DFT results

## GeSiO4 (space group Cmmm)
PET-OMAD-S+D3(BJ) (machine-learned potential) results
remark: without LO-TO splitting
highest-frequency Γ mode without LO–TO splitting: 877 cm⁻¹

## trigonal NiRe2O8 (space group No. 164), +3% (0001) biaxial strain, out-of-plane dimension fixed
rVV10 results
remark: without LO-TO splitting
highest-frequency Γ mode without LO–TO splitting: 960 cm⁻¹

## tetragonal Ti4Pd (space group No. 139)
PBEsol results
remark: without LO-TO splitting
highest-frequency Γ mode without LO–TO splitting: 296 cm⁻¹

## rhombohedral Pb3CdSe2Te2 (space group No. 160)
PET-MAD-S 1.6 (machine-learned potential) results
remark: without LO-TO splitting
highest-frequency Γ mode without LO–TO splitting: 147 cm⁻¹

## hexagonal AuCuGa2O4 (space group No. 187), under 4 GPa
PBEsol results
remark: without LO-TO splitting
highest-frequency Γ mode without LO–TO splitting: 748 cm⁻¹

## beta-HgS, uniaxially strained by +1% along [001]
r2SCAN results
remark: without LO-TO splitting
highest-frequency Γ mode without LO–TO splitting: 161 cm⁻¹
measured: HgS (F-43m): highest zone-centre phonon = 177 cm⁻¹ (film, optical spectra)

## delafossite LaCuO2 (space group R-3m), +3% uniaxial strain along [11-20], other dimensions held
WC results
remark: without LO-TO splitting
highest-frequency Γ mode without LO–TO splitting: 623 cm⁻¹
measured: unstrained LaCuO2 (3-layer polytype, R-3m): highest zone-centre phonon = 652 cm⁻¹ (powder, Raman)

## ScAlNAs (space group R3m), on the lattice of GaAlNAs
PBEsol results
remark: without LO-TO splitting
highest-frequency Γ mode without LO–TO splitting: 722 cm⁻¹

## monoclinic CsGaTe2 (space group No. 5)
PBEsol results
remark: without LO-TO splitting
highest-frequency Γ mode without LO–TO splitting: 238 cm⁻¹

## hexagonal RbScPH (space group No. 186)
PET-OMAD-S+D3(BJ) (machine-learned potential) results
remark: without LO-TO splitting
highest-frequency Γ mode without LO–TO splitting: 1347 cm⁻¹

## triclinic MgSc2SeS2Te (space group No. 1)
SevenNet-0 (machine-learned potential) results
remark: without LO-TO splitting
highest-frequency Γ mode without LO–TO splitting: 295 cm⁻¹

## HfTaNbC2 (space group Imm2), +2% biaxial strain in the (001) plane
PBEsol results
remark: without LO-TO splitting
highest-frequency Γ mode without LO–TO splitting: 645 cm⁻¹

## tetragonal Ni2Ag2SnSb (space group No. 99), keeping the Ag2Au2SnSb lattice
r2SCAN results
remark: without LO-TO splitting
highest-frequency Γ mode without LO–TO splitting: 142 cm⁻¹

## CdSe (space group Fm-3m), +1% biaxial strain in the (001) plane
PBEsol results
remark: without LO-TO splitting
highest-frequency Γ mode without LO–TO splitting: 112 cm⁻¹
measured: unstrained CdSe (P63mc): zone-centre TO phonon = 20.6 meV (300 K)

## YPdP (space group P63/mmc)
vdW-DF2 results
remark: without LO-TO splitting
highest-frequency Γ mode without LO–TO splitting: 266 cm⁻¹

## orthorhombic MoW3 (space group No. 71), biaxially strained by -1% in the (010) plane
HSE06 results
remark: without LO-TO splitting
highest-frequency Γ mode without LO–TO splitting: 275 cm⁻¹

## tetragonal NiAgIn4 (space group No. 123)
LDA results
remark: without LO-TO splitting
highest-frequency Γ mode without LO–TO splitting: 198 cm⁻¹

## trigonal Y2HfP3 (space group No. 164)
PET-OMAD-S (machine-learned potential) results
remark: without LO-TO splitting
highest-frequency Γ mode without LO–TO splitting: 341 cm⁻¹

## monoclinic Zr2Mo2CN (space group No. 10)
r2SCAN+D3(BJ) results
remark: without LO-TO splitting
highest-frequency Γ mode without LO–TO splitting: 669 cm⁻¹

## trigonal TiWNbC3 (space group No. 156)
r2SCAN results
remark: without LO-TO splitting
highest-frequency Γ mode without LO–TO splitting: 670 cm⁻¹

## tetragonal ZrNi2P2 (space group No. 139), biaxially strained by +0.5% in the (100) plane
PBEsol results
remark: without LO-TO splitting
highest-frequency Γ mode without LO–TO splitting: 433 cm⁻¹

## triclinic BeInAlTeSe3 (space group No. 1), under 3 GPa
r2SCAN results
remark: without LO-TO splitting
highest-frequency Γ mode without LO–TO splitting: 490 cm⁻¹

## trigonal Ba3SrNb2O9 (space group No. 164)
r2SCAN results
remark: without LO-TO splitting
highest-frequency Γ mode without LO–TO splitting: 830 cm⁻¹

## cubic ScAgCd2 (space group No. 225), biaxially strained by -0.8% in the (111) plane
HSEsol results
remark: without LO-TO splitting
highest-frequency Γ mode without LO–TO splitting: 226 cm⁻¹

## tetragonal TaV2N3 (space group No. 123), keeping the TaNb2N3 lattice
MACE-MPA-0 (machine-learned potential) results
remark: without LO-TO splitting
highest-frequency Γ mode without LO–TO splitting: 447 cm⁻¹

## tetragonal WRh4 (space group No. 139)
PBEsol results
remark: without LO-TO splitting
highest-frequency Γ mode without LO–TO splitting: 243 cm⁻¹

## rhombohedral MgZn4Se3Te2 (space group No. 160), biaxially strained by +1% in the (0001) plane
PBEsol results
remark: without LO-TO splitting
highest-frequency Γ mode without LO–TO splitting: 305 cm⁻¹

## tetragonal MgCd4Te5 (space group No. 119), -3% (001) biaxial strain, out-of-plane dimension fixed
r2SCAN results
remark: without LO-TO splitting
highest-frequency Γ mode without LO–TO splitting: 291 cm⁻¹

## VMo (space group Fd-3m)
PBEsol results
remark: without LO-TO splitting
highest-frequency Γ mode without LO–TO splitting: 300 cm⁻¹

## orthorhombic HfO2 (space group No. 29)
PBEsol results
remark: without LO-TO splitting
highest-frequency Γ mode without LO–TO splitting: 736 cm⁻¹
measured: HfO2 (P21/c): highest zone-centre phonon = 773 cm⁻¹ (Raman scattering)

## tetragonal NiIn2 (space group No. 140), keeping the IrIn2 lattice
r2SCAN results
remark: without LO-TO splitting
highest-frequency Γ mode without LO–TO splitting: 197 cm⁻¹

## orthorhombic MgGa2GeN4 (space group No. 25)
r2SCAN results
remark: without LO-TO splitting
highest-frequency Γ mode without LO–TO splitting: 776 cm⁻¹